DFT results

| formula | symmetry | system | functional | remark | result | experiment |
|---|---|---|---|---|---|---|
| α-HScO2 | - | - | PBE | - | bulk elastic modulus 98 GPa | bulk modulus 101 GPa (powder, in situ X-ray diffraction to 4.12 GPa) |
| MgSnAl4O8 | C2/m, No. 12 | - | PBEsol | - | E_f -2.5 eV per atom | - |
| SnMoS2Se2 | Cm | - | LDA | doubtful: it includes the strain energy of another functional's geometry | E_f -0.4 eV per atom | - |
| LaTeCl | P4/nmm, No. 129 | uniaxial strain ∥ [110]: -1.2% | PET-OMat-S (machine-learned potential) | - | atomic volume 29 Å³/atom | - |